PBEsol predicts that Sn2CuAu2Co (Immm) (+1.5% uniaxial strain along [100]) (remark: not the ground state) has a lattice parameter along the a axis of 3.934 Å, a b lattice parameter of 4.155 Å, a c of 12.70 Å, a crystal density of 12.06 g cm⁻³, an average distance from each atom to its closest neighbor of 2.662 Å and a minimum first-shell coordination distance d_min of Sn of 2.724 Å. r2SCAN gives NiFe5 (P4/mmm) (-3% uniaxial strain along [001]) (remark: not the ground state) a lattice parameter along the a axis of 2.504 Å, a c of 11.18 Å, a crystal density of 8.007 g cm⁻³, an average distance from each atom to its closest neighbor of 2.493 Å, a minimum first-shell coordination distance d_min of Ni of 2.481 Å and a longest Ni–neighbour distance in the first coordination sphere of 2.504 Å. r2SCAN predicts that GaCuNb4 (I422) has a lattice parameter along the a axis of 6.239 Å, a c of 5.101 Å, a crystal density of 8.446 g cm⁻³ and an average distance from each atom to its closest neighbor of 2.640 Å. HSE06 gives Pt2SeS (Fmmm) (-1.5% uniaxial strain along [100]) a lattice parameter along the a axis of 7.081 Å, a b lattice parameter of 7.196 Å, a c of 12.52 Å, a crystal density of 10.44 g cm⁻³, an average distance from each atom to its closest neighbor of 2.358 Å and a minimum first-shell coordination distance d_min of S of 2.339 Å. r2SCAN gives Y2SbTe (R3m) a lattice parameter along the a axis of 4.291 Å, a c of 22.61 Å, a crystal density of 5.900 g cm⁻³ and an average distance from each atom to its closest neighbor of 3.063 Å. PBEsol gives SrLiP (Cmcm) a lattice parameter along the a axis of 4.346 Å, a b lattice parameter of 7.525 Å, a c of 7.913 Å, a crystal density of 3.222 g cm⁻³, an average distance from each atom to its closest neighbor of 2.737 Å and an average bond length from Sr to its 12 closest atoms of 3.195 Å. r2SCAN predicts that PdLa2Si3 (C2) has a lattice parameter along the a axis of 6.025 Å, a b lattice parameter of 14.48 Å, a c of 4.170 Å, a crystal density of 5.924 g cm⁻³, an average distance from each atom to its closest neighbor of 2.663 Å and an average bond length from Pd to its 3 closest atoms of 2.461 Å. r2SCAN predicts that rhombohedral perovskite CuLaO3 (+2.4% uniaxial strain along [11-20]) has a lattice parameter along the a axis of 5.453 Å, a crystal density of 7.208 g cm⁻³, an average distance from each atom to its closest neighbor of 2.051 Å, a minimum first-shell coordination distance d_min of La of 2.459 Å and an average transverse strain of -0.801 %. Experimentally, unstrained CuLaO3 (trigonal, R-3c) has a = 5.499, c = 13.217 Å. r2SCAN gives Si2CN4 (Aea2) a lattice parameter along the a axis of 5.468 Å, a b lattice parameter of 13.93 Å, a c of 4.850 Å, a crystal density of 2.234 g cm⁻³, an average distance from each atom to its closest neighbor of 1.490 Å and a minimum first-shell coordination distance d_min of Si of 1.690 Å. Measurements on Si2CN4 (Aea2) find a = 5.44, b = 13.58, c = 4.81 Å (powder, diffraction, on the paper's own axes). r2SCAN gives B-type scandium(III) oxide (+1.5% uniaxial strain along [001]) a lattice parameter along the a axis of 13.17 Å, a b lattice parameter of 3.188 Å, a c of 8.116 Å, a crystal density of 4.106 g cm⁻³, an average distance from each atom to its closest neighbor of 2.071 Å and a minimum first-shell coordination distance d_min of O of 2.034 Å. Experiment gives unstrained Sc2O3 (monoclinic, C2/m) a density of 4.163 g/cm³. r2SCAN gives AlB2-type calcium disilicide (P6/mmm) (at 5 GPa) a lattice parameter along the a axis of 3.979 Å, a c of 4.151 Å, a crystal density of 2.808 g cm⁻³, an average distance from each atom to its closest neighbor of 2.564 Å, a minimum first-shell coordination distance d_min of Si of 2.297 Å and a longest Si–neighbour distance in the first coordination sphere of 2.297 Å. Experimentally, CaSi2 (C12, R-3m) at ambient pressure has a density of 2.5 g/cm³. HSE06 predicts that CdLiPTe4 (I-4) has a lattice parameter along the a axis of 6.743 Å, a c of 10.57 Å, a crystal density of 4.565 g cm⁻³, an average distance from each atom to its closest neighbor of 2.554 Å, a minimum first-shell coordination distance d_min of Cd of 2.840 Å and a longest Cd–neighbour distance in the first coordination sphere of 2.840 Å. r2SCAN gives AuMgCsS2 (Cmme) a lattice parameter along the a axis of 6.409 Å, a b lattice parameter of 14.21 Å, a c of 6.021 Å, a crystal density of 5.068 g cm⁻³, an average distance from each atom to its closest neighbor of 2.604 Å and an average bond length from S to its 3 closest atoms of 2.432 Å. r2SCAN gives ZnMg5O6 (Amm2) a lattice parameter along the a axis of 4.203 Å, a b lattice parameter of 3.481 Å, a c of 18.06 Å, a crystal density of 3.555 g cm⁻³ and an average distance from each atom to its closest neighbor of 2.004 Å. r2SCAN predicts that Ag2GeTe2S (Cmc21) (at 2 GPa) has a lattice parameter along the a axis of 12.99 Å, a b lattice parameter of 7.320 Å, a c of 6.777 Å, a crystal density of 5.932 g cm⁻³, an average distance from each atom to its closest neighbor of 2.443 Å and a minimum first-shell coordination distance d_min of Ge of 2.299 Å. r2SCAN+rVV10 gives VSTe (P3m1) a lattice parameter along the a axis of 3.473 Å, a c of 12.96 Å, a crystal density of 5.165 g cm⁻³ and an average distance from each atom to its closest neighbor of 2.483 Å. r2SCAN gives MoWNb2 (P4/mmm) a lattice parameter along the a axis of 3.220 Å, a c of 6.461 Å, a crystal density of 11.54 g cm⁻³ and an average distance from each atom to its closest neighbor of 2.790 Å. r2SCAN predicts that zinc blende cadmium(II) oxide has a lattice parameter along the a axis of 5.072 Å, a crystal density of 6.537 g cm⁻³, an average distance from each atom to its closest neighbor of 2.196 Å and an average bond length from O to its 4 closest atoms of 2.196 Å. When CdO (halite, Fm-3m) is measured, the density is 8.27 g/cm³ (calculated from molar volume). r2SCAN gives Al3In3P5Sb (P3m1) a lattice parameter along the a axis of 4.083 Å, a c of 20.25 Å, a crystal density of 3.988 g cm⁻³ and an average distance from each atom to its closest neighbor of 2.468 Å. r2SCAN gives ZrSnNa2Se4 (P2/m) a lattice parameter along the a axis of 7.189 Å, a b lattice parameter of 4.031 Å, a c of 7.244 Å, a crystal density of 4.762 g cm⁻³, an average distance from each atom to its closest neighbor of 2.818 Å and a conventional unit cell angle β of 108.3 deg. HSE06 gives cadmium diarsenide (CdAs2) (I4122) (-3% biaxial strain in the (110) plane) a lattice parameter along the a axis of 8.017 Å, a c of 4.565 Å, a crystal density of 5.944 g cm⁻³, an average distance from each atom to its closest neighbor of 2.506 Å, a minimum first-shell coordination distance d_min of As of 2.418 Å and a longest As–neighbour distance in the first coordination sphere of 2.700 Å. In the lab, unstrained CdAs2 (tetragonal, I4122) shows a = 7.954, c = 4.678 Å (300 K) and a density of 5.8 g/cm³. r2SCAN+D3(BJ) predicts that Au4H4SeS3 (Cm) (-1.6% biaxial strain in the (100) plane) has a lattice parameter along the a axis of 12.13 Å, a b lattice parameter of 6.911 Å, a c of 6.106 Å, a crystal density of 7.233 g cm⁻³, an average distance from each atom to its closest neighbor of 1.695 Å and a minimum first-shell coordination distance d_min of Au of 2.308 Å. HSE06+D3 predicts that copper(I) dicyanamide (CuC2N3) (Cmcm) (+2% biaxial strain in the (010) plane) has a lattice parameter along the a axis of 3.649 Å, a b lattice parameter of 6.103 Å, a c of 15.94 Å, a crystal density of 2.425 g cm⁻³, an average distance from each atom to its closest neighbor of 1.291 Å and a minimum first-shell coordination distance d_min of Cu of 1.811 Å. Experiment gives CuC2N3 (Cmcm) a = 3.563, b = 6.111, c = 15.259 Å (293 K, powder X-ray diffraction, on the paper's own axes). r2SCAN+D3(BJ) gives Zr3S3SeTe2 (Cm) (-3% biaxial strain in the (001) plane) a lattice parameter along the a axis of 6.199 Å, a b lattice parameter of 10.73 Å, a c of 7.027 Å, a crystal density of 5.163 g cm⁻³, an average distance from each atom to its closest neighbor of 2.624 Å and a minimum first-shell coordination distance d_min of Zr of 2.520 Å.